Computed values

Q: What does HSE06@PBE give for wurtzite boron nitride (+1.6% (10-10) biaxial strain)?
A: The computed minimum direct band gap is 9.779 eV.
As measured, BN (hexagonal (h-BN), P63/mmc) has a smallest direct gap of 6.45 eV (film, doped, 300 K, photocurrent excitation spectroscopy).

Q: What does PBEsol give for tungsten molybdenum oxide (WMoO6) (P4mm, no. 99)?
A: The length of lattice vector a is 5.304 Å, the c-axis lattice parameter is 3.964 Å, the density is 5.596 g/cm^3 and the nearest-neighbor distance averaged over all atoms is 1.817 Å.

Task: estimate the MS2 result for a nanosheet of arsenic.
Answer: ionization potential 4.3 eV

Task: estimate the RPBE+D3 result for rocksalt rubidium fluoride (Fm-3m, no. 225) (-2% (110) biaxial strain).
Answer: electron effective mass m* 0.50 m0

Q: What does GW (G₀W₀@PBE) give for HZO (P-4m2, no. 115) (-3% (001) biaxial strain)?
A: The computed minimum direct band gap is 6.102 eV.

Task: estimate the PBE result for Al3SbAs2O12 (C2).
Answer: electron effective mass m* 0.68 m0

Q: What does rev-vdW-DF2 give for FeTe (Fm-3m) (remark: not the ground state)?
A: The ΔEf is 0.3 eV/atom.

Q: What does PBE give for the Au-Cu compound Au7Cu3 (C2, no. 5) ((100) biaxial strain, ε∥ = +3%, ε⊥ = 0) (remark: doubtful: the k-mesh, or the interpolation on it, may be too coarse)?
A: The D(E) averaged from about 0.2 eV below to about 0.2 eV above EF is 0.344 states/eV per atom.

Q: What does PBE give for zinc sulfide (Fm-3m, no. 225) (in the AsS lattice)?
A: The nearest-neighbor distance averaged over all atoms is 2.681 Å and the mean distance between the zinc site and the 6 closest atoms is 2.681 Å.

Task: estimate the PBEsol result for tungsten molybdenum silicide (W3MoSi8) (C2/m, no. 12) (-3% (010) biaxial strain).
Answer: largest Si–ligand distance in the first coordination shell 2.619 Å and ε⊥ (normal to the (010) plane) 1.040 %

Q: What does TPSS give for VFe2Hf (Fm-3m)?
A: The mean atomic volume is 13 A^3/atom.

Q: What does PBEsol give for the Mn-Co-Pt-Ni compound MnCoPtNi (Pmmm, no. 47) (-1.5% (100) biaxial strain) (remark: doubtful)?
A: The D(E) averaged from about 0.2 eV below to about 0.2 eV above EF is 1.087 states/eV per atom and the spin polarisation in the vicinity of the Fermi level is 31.95 %.

Task: estimate the revPBE result for MgNiO2 (P-3m1).
Answer: max. atomic spin moment ms 1.627 μB

Q: What does SevenNet-0 (machine-learned potential) give for Ge3Si3N8 (R-3m, no. 166) (+0.5% (0001) biaxial strain)?
A: The mean atomic volume is 9 A^3/atom.

Task: estimate the r²SCAN result for Li2AgSbO4 (P-6m2, no. 187).
Answer: D(E) averaged from about 0.2 eV below to about 0.2 eV above EF 0.230 states/eV per atom

Task: estimate the PBEsol result for H2CdGeO4 (Pm).
Answer: lowest zone-center optical phonon frequency (negative if imaginary) 112.5 cm-1 and mean clamped-ion dielectric constant 4.315

Q: What does PET-MAD-S 1.6 (machine-learned potential) give for Sn3Si4Ge7 (R3m, no. 160) (+0.8% (0001) biaxial strain)?
A: The E_strained − E_unstrained is 1.295 meV/atom and the average in-plane stress (tensile positive) is 1.065 GPa.

Task: estimate the PET-OMat-S (machine-learned potential) result for a nanosheet of W2S3Se (in-plane strain: +0.75%, biaxial).
Answer: E_strained − E_unstrained 1.638 meV/atom and avg. in-plane σ2D (tension > 0) 1.156 N/m

Task: estimate the PBEsol result for Li3PS2Se2 (Fmm2) (-3% uniaxial strain along [001]).
Answer: directionally averaged hole effective mass (harmonic mean) 1.243 m0

Q: What does HSE06@PBE give for In3Al2BN6 (Cm, no. 8)?
A: The computed VBM–CBM gap is 2.0 eV.

Q: What does PET-MAD-S 1.6 (machine-learned potential) give for HfNbP2 (P-3m1) (P-3m1 order with 25% unlike pairs)?
A: The bulk modulus is 155 GPa.

Task: estimate the PET-OMat-S (machine-learned potential) result for ThFe2 (Fd-3m).
Answer: ΔEf 0.0 eV/atom

Task: estimate the HSE06 result for α-PbO2-type titanium dioxide (+2.4% (010) biaxial strain).
Answer: computed VBM–CBM gap 3.9 eV
As measured, TiO2 (Pbcn) has an optical gap of 3.18 eV (nanostructure, roughly, taken as an indirect gap, at an unstated temperature, by EELS and diffuse reflectance, on a nanocrystalline powder).

Q: What does PET-OMat-S (machine-learned potential) give for the Ir-Cu compound IrCu3 (C2/m, no. 12)?
A: The GH is 56.70 GPa, the VRH Young's modulus is 154.1 GPa, the Hill-averaged Poisson ratio is 0.359, the polycrystalline longitudinal sound velocity is 4.529 km s⁻¹, the isotropic aggregate VS is 2.126 km s⁻¹ and the Debye temperature from elastic wave velocities is 305.6 K.